Rb3Mn2Cl8 in Amm2 by r²SCAN+U -> atomic volume 30.9 Å3/atom
cobalt hydroxyfluoride in #31 by r²SCAN+U+rVV10 -> atomic volume 9.0 Å3/atom
Ag4Fe3O7 in #148 by r²SCAN+U -> atomic volume 12.7 Å3/atom
UReC2 in Pnma by r2SCAN -> atomic volume 12.3 Å3/atom
Li2MgAl in #225 by r2SCAN -> atomic volume 17.1 Å3/atom
Zr2CoS in #11, no spin by r2SCAN -> atomic volume 16.2 Å3/atom
gamma-palladium chloride by rev-vdW-DF2 -> atomic volume 22.2 Å3/atom; vs measured: PdCl2 (Pnnm): volume = 23.33 Å³/atom (diffraction)
bismuth-I by PBE -> atomic volume 36.9 Å3/atom; vs measured: volume = 35.38 Å³/atom (diffraction)